Simulation summary

[DFT-PBE] monoclinic BiTl2F5 in C2/c: formation energy per atom = -2.10 eV atom⁻¹
[DFT-PBE] monoclinic Zr4Y2O11 in Cm: mean atomic volume = 12.4 Å^3/atom
[DFT-r2SCAN] orthorhombic VO in Pbcm: mean atomic volume = 9.7 Å^3/atom; vs experimental value: VO (Fm-3m): volume 8.57 Å³/atom (diffraction)
[DFT-r2SCAN] 1T-MnS2 (remark: the magnetic order is undecided): magnetization M = 1.00 μB/atom
[DFT-PBE] tetragonal ZnGd2BaS5 in I4/mcm: formation energy per atom = -1.81 eV atom⁻¹
[r²SCAN+D4] (C2H2N4)(Cl2) in P-1: mean atomic volume = 14.4 Å^3/atom
[DFT-r2SCAN] monoclinic Mg2AsN3 in Cc: volumetric mass density = 3.86 g/cm³, energy above the lowest-energy combination of other phases = 29 meV/atom, cohesion energy = 4.07 eV atom⁻¹
[DFT-PBE] alpha-MnAs in P6_3/mmc: formation energy per atom = -0.21 eV atom⁻¹; vs experimental value: formation enthalpy -13.7 kcal/mol (298 K)
[DFT-PBE] Cs2BaAsI in P4/nmm: mean atomic volume = 53.4 Å^3/atom
[DFT-PBE] hexagonal BeZrSi in P-6m2: magnetization M = 0.00 μB/atom
[DFT-r2SCAN] orthorhombic NiLuSi2 in Cmcm: G-modulus = 69 GPa, elastic modulus = 177 GPa
[r²SCAN+rVV10] Ba2ThSe6 in I41/amd, no spin: volumetric mass density = 6.09 g/cm³, cohesion energy = 4.80 eV atom⁻¹
[r²SCAN+U] KV4O5 in P1: mean atomic volume = 11.0 Å^3/atom
[DFT-r2SCAN] orthorhombic Nb2CuAcO7 in Amm2: volumetric mass density = 5.96 g/cm³, energy above the lowest-energy combination of other phases = 93 meV/atom, cohesion energy = 6.40 eV atom⁻¹
[r²SCAN+U] Ca2HfMoO6 in P21/c: calculated band-gap energy = 1.49 eV
[r²SCAN+U] tetragonal UCuBa2O6 in I4/mmm: formation energy per atom = -2.83 eV atom⁻¹
[DFT-r2SCAN] rhombohedral Mn3CaO6 in R3: magnetization M = 0.00 μB/atom
[DFT-r2SCAN] Nb2ReIr in Fm-3m: magnetization M = 0.00 μB/atom
[DFT-r2SCAN] Pd5Ag2CdSn2 in R-3m: volumetric mass density = 10.82 g/cm³, energy above the lowest-energy combination of other phases = 45 meV/atom, cohesion energy = 3.75 eV atom⁻¹, D(E_F) = 0.35 per eV per atom
[r²SCAN+U] Mn5Fe2O8 in I-4m2: largest atomic magnetic moment = 4.01 μ_B, J_s = 0.29 T, FM stabilisation energy against the most favourable competing order = -248.2 meV per magnetic atom
[r²SCANh] rhombohedral ZnCaOS in R3m: formation energy per atom = -2.10 eV atom⁻¹
[DFT-r2SCAN] monoclinic Hf3BN in P2_1/m: mean atomic volume = 14.4 Å^3/atom
[DFT-HSE06] cubic BeMg3S4 in P-43m: calculated band-gap energy = 4.63 eV
[r²SCAN+U] cubic Mn2GeO4 in Fd-3m: magnetization M = 0.00 μB/atom